First-principles data

DFT (r2SCAN) run on In₂GaAlO₆ [#187], neutral gallium on the indium site (Ga_In), 30-site supercell, all Δμ = 0 relative to the elemental phases finished: defect formation energy = -0.27 eV
HSEsol run on PbBiFeZrO₆ [#44] finished: theoretical band gap = 2.40 eV
PBE+SOC run on dhcp Ag (0001), 11.7 Å thick film finished: density of states within about 0.2 eV of the Fermi level = 0.288 states/eV per atom
PET-OMat-S (machine-learned potential) run on W4Ag [Fmmm] finished: energy of formation = 0.26 eV per atom
DFT (PBEsol) run on Ge5Si7 [P3m1], neutral Ge vacancy (site 1 of 5), 36-atom cell finished: mean outward shift of the defect site's first shell of neighbours = -0.434 Å, largest shift of a host atom = 0.483 Å
MEAM (force field) run on L12 TiPd₃ finished: volume = 14.9 Å³ per atom [experiment: volume 13.94 Å³/atom (diffraction)]
HSE06@PBE run on AlSb (110), 15.4 Å thick film finished: ionization potential = 5.13 eV [experiment: ionisation energy 5.22 eV ((110) face)]
SevenNet-0 (machine-learned potential) run on WC-type NbN, substitutional carbon impurity at the nitrogen site (C_N), 1 of 18 replaced finished: substitution energy = 1.73 eV
MEAM (force field) run on FeCo₅ (11-20) [#187], 6.1 Å thick film finished: surface energy = 2.14 J/m²
r2SCAN+rVV10 run on AuCu₃Sn₄ [#164], substitutional manganese impurity at the copper site (Mn_Cu) (next to 1 Au, 1 Cu and 6 Sn), 1 of 12 replaced finished: density of states within about 0.4 eV of the Fermi level = 0.321 states/eV per atom, spin polarisation near the Fermi level = -8.64 %, net spin moment of the cell = 3.428 μB, largest spin moment on one atom = 3.296 μB
PBE+D3(BJ) run on VW2NbS8 [Pmm2] (remark: doubtful) finished: spin polarisation near the Fermi level = -4.57 %, largest spin moment on one atom = 0.230 μB
PBE+D3(BJ) run on CaGeN₂ (110) [#122], 7.7 Å thick film finished: surface energy = 1.68 J/m²
DFT (r2SCAN) run on CoPdNi₄Si₁₂ [#65] finished: density = 5.101 g/cm³, mean distance to the nearest neighbour = 2.326 Å, lattice constant a = 5.451 Å, lattice constant b = 16.09 Å, lattice constant c = 5.473 Å, mean distance from Co to its 8 nearest neighbours = 2.311 Å
DFT (PBE) run on SrPd₂PAs [#99], substitutional potassium impurity at the strontium site (K_Sr), with 25% potassium finished: density of states within about 0.4 eV of the Fermi level = 0.398 states/eV per atom
DFT (LDA) run on ordered AlAs₀.₅P₀.₅ (11-20) [#156], 7.8 Å thick film finished: electron affinity = 4.15 eV
PBE+D3(BJ) run on β-BiI [C2/m], neutral I vacancy (site 2 of 2), 24-atom cell, Bi-rich (remark: doubtful) finished: defect formation energy = 1.16 eV
DFT (PBE) run on PtNiGeSi [P21/m], (010) surface, 3.6 Å film finished: work function = 4.51 eV
DFT (PBEsol) run on Al₂B₂AsP₂Sb [#1] finished: mean distance from P to its nearest neighbour = 2.011 Å
DFT (PBEsol) run on Ti₂Pd₃ [#63] finished: density of states within about 0.2 eV of the Fermi level = 0.827 states/eV per atom
DFT (PBEsol) run on TaWSi₄ (010) [#65], 8.0 Å thick film finished: surface energy = 2.43 J/m²
DFT (r2SCAN) run on Ba₄F₄BrClI₂ [#107] finished: bulk modulus = 29 GPa
HSE06@PBE run on ZnGeO3 [C2/c] finished: theoretical band gap = 3.85 eV
MS2 run on Ca₃CdO₄ [#65], substitutional chlorine impurity at the oxygen site (Cl_O) (next to 5 Ca and 1 Cd), 1 of 16 replaced (remark: doubtful: it includes the strain energy of another functional's geometry) finished: substitution energy = 3.95 eV
DFT (PBEsol) run on ScTaGaAl, (110) film, about 7 Å thick (on the ordered crystal's own axes), with Ge for the outermost Al finished: work function = 4.01 eV
PBE+D3 run on CdMgBr₂I₂ [#25], substitutional tellurium impurity at the bromine site (Te_Br) (next to 2 Cd), with 12.5% tellurium finished: net spin moment of the cell = 1 μB, largest spin moment on one atom = 0.789 μB
DFT (PBE) run on trigonal Te [#154] finished: volume = 35.1 Å³ per atom [experiment: volume 33.77 Å³/atom (diffraction)]
HSE06@PBE run on Li₄OI₂ [#139], sheet, 2L finished: theoretical smallest direct gap = 5.683 eV
DFT (PBEsol) run on ordered Mg₀.₂₅Zn₀.₇₅O [#156], substitutional nitrogen impurity at the oxygen site (N_O) (site 4 of 4), with 25% nitrogen finished: lattice constant a = 3.210 Å, lattice constant c = 10.52 Å, mean distance from the doped site to its 4 nearest neighbours = 1.959 Å, change in volume per atom = -0.725 %
rev-vdW-DF2 run on RhPbBi (010) [#46], 13.4 Å thick film finished: work function = 4.11 eV
PET-MAD-S 1.6 (machine-learned potential) run on Cd₃S₂Se (11-20) [#156], 6.4 Å thick film finished: surface energy = 0.45 J/m²
DFT (PBE) run on ordered Ga₀.₂Al₀.₈N [#12], neutral nitrogen self-interstitial (Nᵢ), calculated in a cell of 30 atoms finished: largest shift of a host atom = 0.593 Å
DFT (r2SCAN) run on PdNb₂S₆ [#12], sheet, 2L finished: work function = 5.70 eV